DFT results

With PET-OMAD-S (machine-learned potential), we obtain for D03 Mg₃La a bulk modulus of 35 GPa.
With r2SCAN+SOC, we obtain for C15 HfZn2 (space group Fd-3m) a density of states within about 0.4 eV of the Fermi level of 0.888 states/eV per atom.
Calculations on Pt substituting for Pd in Pd (space group Fm-3m) (1 in 27) with DFT-PBEsol yield a lattice constant a of 3.876 Å, a mean distance from the doped site to its 12 nearest neighbours of 2.742 Å and a change in volume per atom of 0.096 %.
With DFT-PBE, we obtain for an orthorhombic Ta₂TiC₃(001) slab (space group Immm) (film thickness 18.8 Å) a surface energy of 3.6 J/m2.
Calculations on a tetragonal Ni₂TlS₂(101) slab (space group I4/mmm) (film thickness 10.7 Å) with DFT-r2SCAN yield a mean distance to the nearest neighbour of 2.330 Å, a distance between the film's outermost nuclei of 9.892 Å and a shortest distance between two atoms of 2.095 Å.
Calculations on In substituting for Si in fluorite-type CoSi2 (space group Fm-3m) (1 in 16) with optB88-vdW (remark: doubtful: it includes the strain energy of another functional's geometry) yield a substitution energy of 1.8 eV.
Calculations on the (100) surface of Pt2Si (space group I4/mmm) (9.9 Å film) with revPBE yield a calculated band gap of 0.0 eV.
Calculations on the neutral Al_P defect in cubic Al₄AsP₃ (space group P4̄3m) (32 atoms per supercell, pure elements as reference) with DFT-PBEsol yield a formation energy of 4.2 eV.
With DFT-PBEsol, we obtain for a rhombohedral Co₆Cu(112̄0) slab (space group R3̄m) (film thickness 3.7 Å) a density of states within about 0.2 eV of the Fermi level of 1.263 states/eV per atom, a spin polarisation near the Fermi level of -72.30 % and a largest spin moment on one atom of 1.886 μB.
In experiments on KTaO3 (Pm-3m), the volume is 12.69 Å³/atom (298 K, diffraction). Calculations on perovskite KTaO₃ with DFT-r2SCAN yield a volume of 13 Å³/atom.
With rSCAN, we obtain for the neutral Zr_Al defect in orthorhombic Zr₄Al₃ (space group Cmmm) (28 atoms per supercell) a density of states within about 0.4 eV of the Fermi level of 0.691 states/eV per atom.
Calculations on the (010) surface of Bi3SbSeTe5 (space group Cm) (8.6 Å film) with DFT (LDA) yield a mean distance to the nearest neighbour of 2.817 Å, a distance between the film's outermost nuclei of 6.744 Å and a shortest distance between two atoms of 2.664 Å.
Calculations on a slab cut parallel to the (001) plane of BaPtSi (slab thickness of about 10 Å, surface indexed in the ordered cell) with DFT-PBEsol yield a lattice constant a of 6.618 Å, a lattice constant b of 6.618 Å, a mean distance to the nearest neighbour of 2.593 Å and a height between the outermost atoms of 8.568 Å.
With DFT-PBEsol, we obtain for a diamond cubic Si(111) slab (space group Fd3̄m) (d_slab = 18.8 Å, hydrogen termination) an ionization energy of 4.7 eV.
With DFT-r2SCAN, we obtain for the neutral v_P defect in CuPt-ordered Ga₂PAs (space group R3m) (28 atoms per supercell) a mean outward shift of the defect site's first shell of neighbours of -0.175 Å and a largest shift of a host atom of 0.633 Å.
Experimentally, BaSnO3 (Pm-3m) has a = 4.115 Å (cubic perovskite) and a density of 7.24 g/cm³. Calculations on cubic BaSnO₃ (space group Pm3̄m) with DFT-PBE yield a lattice constant a of 4.182 Å, a density of 6.904 g/cm³, a mean distance to the nearest neighbour of 2.264 Å and a mean distance from Ba to its 12 nearest neighbours of 2.957 Å.
With DFT (LDA), we obtain for a two-dimensional crystal of Sn₂GeTe₆ a work function of 5.3 eV.
With DFT-PBEsol, we obtain for monoclinic InGaPAs (space group Cm) a volume of 24 Å³/atom.
Calculations on tetragonal In₃P₂As (space group I4̄m2) with DFT-PBE yield a formation energy of -0.2 eV/atom.
With DFT-PBEsol, we obtain for orthorhombic FeNiSi₂ (space group Pmn2₁) a lowest optical phonon at the zone centre (negative if imaginary) of 141.8 cm⁻¹.
With PET-OMat-S (machine-learned potential), we obtain for an orthorhombic NiAl(001) slab (space group Pmmn) (film thickness 15.3 Å) a surface energy of 1.2 J/m2.
Calculations on a L11 NiCu(101̄0) slab (space group R3̄m) (film thickness 5.7 Å) with EAM (force field) yield a surface energy of 1.8 J/m2.
With DFT-PBE, we obtain for tetragonal Ag₂NiSn (space group P4/nmm) a density of states within about 0.2 eV of the Fermi level of 0.453 states/eV per atom.
With DFT-PBE, we obtain for rhombohedral InAlO₃ (space group R3c) a bulk modulus of 167 GPa.